DFT results

We ran PET-MAD-S 1.6 (machine-learned potential) on Ta4MoWC2N4 in Cm and found that its transverse acoustic velocity vT in polycrystalline form is 3.348 km s⁻¹ and its Debye temperature (elastic) is 493.9 K.

When neutral C_N in Hf2CN in R-3m, rhombohedral (28-atom cell, chemical potentials of the pure elements) is calculated with MACE-MPA-0 (machine-learned potential), the ΔEf is 1.48 eV.

We ran r2SCAN on the (11-20) surface of InGaMgO4 in R3m (8.4 Å film) and found that its CBM depth below vacuum is 3.89 eV.

When La2Zn6Pb3Si in P-6m2, hexagonal is calculated with r2SCAN, the near-Fermi-level density of states (DOS, window half-width ≈ 0.4 eV) is 0.459 states/eV per atom.

When a cadmium indium selenide(101) slab in I-42m, tetragonal (10.6 Å thick film) is calculated with optB86b-vdW, the ionization energy is 5.88 eV.

We ran MACE-MPA-0 (machine-learned potential) on TaNb2MoAl12 in Pmmm, orthorhombic and found that its bulk modulus B0 is 158 GPa.

When a Fe2CoNi(110) slab in P4/mmm, tetragonal (6.1 Å thick film) is calculated with PBEsol, the total magnetic moment per atom is 2.02 Bohr magnetons per atom.

We ran PBE+D3(BJ) on a neutral W vacancy (site 3 of 4) in W2SeTe3 in Pm (24-atom cell, from the pure elements) and found that its ΔEf is 1.87 eV.

We ran PBEsol on baddeleyite-type NbNO and found that its shortest interatomic distance is 1.986 angstrom.

We ran PBEsol on Ta3CN2 in Cm, monoclinic and found that its shortest interatomic distance is 2.216 angstrom.

When neutral Mn_Ni in half-Heusler NiMnSb in F-43m, cubic (24-site supercell) is calculated with PBEsol (remark: doubtful), the average outward displacement of the defect's nearest neighbors is 0.001 angstrom and the displacement d_max of the most displaced host atom is 0.026 angstrom.

We ran r2SCAN on ZrTi2N3 in Immm, orthorhombic and found that its near-Fermi-level density of states (DOS, window half-width ≈ 0.2 eV) is 0.413 states/eV per atom.

When P_Si (site 1 of 2) in 4H-carborundum (+1% biaxial strain in the (0001) plane, 1/16 doping) is calculated with PBEsol, the substitution energy is 1.91 eV.

We ran r2SCAN+D3(BJ) on an atomically thin sheet of ordered Sb2S0.5SeTe1.5 in Cm, monoclinic (2L) and found that its average nearest-neighbor distance is 2.880 angstrom, its thickness d from the bottommost to the topmost atom is 17.03 angstrom and its mean interlayer spacing ⟨d⟩ is 10.01 angstrom.

When neutral V_Te (next to 1 Au and 3 Ga) in AuGaTe2 in P3m1, trigonal (36-site supercell) is calculated with LDA, the average outward displacement of the defect's nearest neighbors is -0.484 angstrom and the displacement d_max of the most displaced host atom is 0.806 angstrom.

We ran r2SCAN on a CdZn2S2Se(100) slab in I-4m2, tetragonal (9.9 Å thick film) and found that its average nearest-neighbor distance is 2.365 angstrom, its slab thickness d between the centres of the outermost atoms is 8.359 angstrom and its shortest interatomic distance is 2.275 angstrom.

As measured, C (phase not stated) has a density of 3.5 g/cm³ (293 K, higher of two allotrope values). We ran rVV10 on C in R-3m (remark: doubtful: the cell's symmetry or starting geometry may have kept it from a lower structure) and found that its c lattice constant is 20.82 angstrom, its calculated density is 2.176 g/cm^3 and its mean interlayer spacing ⟨d⟩ is 3.470 angstrom.

We ran PBE on Pb3Cd3Se2STe3 in Cm and found that its theoretical electronic band gap is 0.21 eV.

We ran PBE on the (11-20) surface of In3Ga2P4As in R3m (8.2 Å film) and found that its E_surf is 0.55 J/m^2.

When ordered GaSb0.25As0.75 in P-43m, cubic is calculated with PET-MAD-S 1.6 (machine-learned potential), the shear modulus (VRH average) is 38.05 GPa, the Hill Young's modulus EH is 94.00 GPa, the energy of mixing ΔE_mix (reference states: GaSb and GaAs, both in space group F-43m) is 21.42 meV per atom, the ν (Hill average) is 0.235, the estimated Vickers hardness (empirical correlation) is 5.745 GPa and the longitudinal sound speed in the polycrystalline material is 4.535 km s⁻¹.

When Ni substituting for Pd in FePd in R-3m (6.25% Ni) is calculated with PBEsol, the near-Fermi-level density of states (DOS, window half-width ≈ 0.4 eV) is 0.933 states/eV per atom, the DOS spin polarization near EF is -61.43 %, the M_tot per cell is 51.31 μ_B and the largest local spin magnetic moment μ_spin is 2.851 μ_B.

We ran WC on neutral V_Ta in Ta2NbSi6 in C222, orthorhombic (36-site supercell) and found that its near-Fermi-level density of states (DOS, window half-width ≈ 0.4 eV) is 0.295 states/eV per atom.

When a slab cut parallel to the (110) plane of LiRuGa2 (thickness of about 11 Å, with substitution of the outermost Ga by Si) is calculated with LDA, the near-Fermi-level density of states (DOS, window half-width ≈ 0.2 eV) is 0.438 states/eV per atom.

Experimentally, NaTaO3 (orthorhombic perovskite, Pnma) has a formation enthalpy of -1378 kJ/mol (powder, 298 K, oxide melt solution calorimetry with thermochemical cycle). When tetragonal NaTaO3 in P4/mbm is calculated with PBEsol, the enthalpy of formation is -2.72 eV/atom.

We ran r2SCAN on Ni4Pt2Si3 in Amm2, orthorhombic and found that its near-Fermi-level density of states (DOS, window half-width ≈ 0.4 eV) is 0.236 states/eV per atom.

When GeSSe in P3m1, trigonal is calculated with LDA, the volume per atom is 20.1 Å³ per atom.

When H_F in rutile magnesium difluoride (1/16 substitution) is calculated with PBE+D3(BJ) (remark: doubtful: it includes the strain energy of another functional's geometry), the substitution energy is 5.04 eV.

When neutral C_B (next to 5 B and 1 C) in boron carbide (B13C2) (30-site supercell) is calculated with LDA (remark: doubtful: the average over energy may be far from the value at the Fermi level itself, and can even change the other way), the near-Fermi-level density of states (DOS, window half-width ≈ 0.4 eV) is 0.141 states/eV per atom.

We ran PBEsol on a Hf3SiO8(100) slab in Cmmm, orthorhombic (9.9 Å thick film) and found that its E_surf is 1.32 J/m^2.

We ran PET-OMat-S (machine-learned potential) on LaRhGe3 in I4mm and found that its volume per atom is 20.3 Å³ per atom.

When ordered GeS1.5Se0.5 in P1, triclinic is calculated with r2SCAN, the lattice constant a is 5.705 angstrom, the b-axis length is 5.817 angstrom, the c lattice constant is 6.067 angstrom, the calculated density is 3.509 g/cm^3, the average nearest-neighbor distance is 2.252 angstrom and the average distance between Ge and its 4 nearest neighbours is 2.264 angstrom.

When HfZr2NbTi4Si8 in Pmm2 is calculated with PET-OMat-S (machine-learned potential) (remark: doubtful: the cell and its end members may not have kept one structure), the energy of mixing ΔE_mix (reference states: Zr3NbTi4Si8 and Hf3NbTi4Si8, both in space group Pmm2) is 0.449 meV per atom.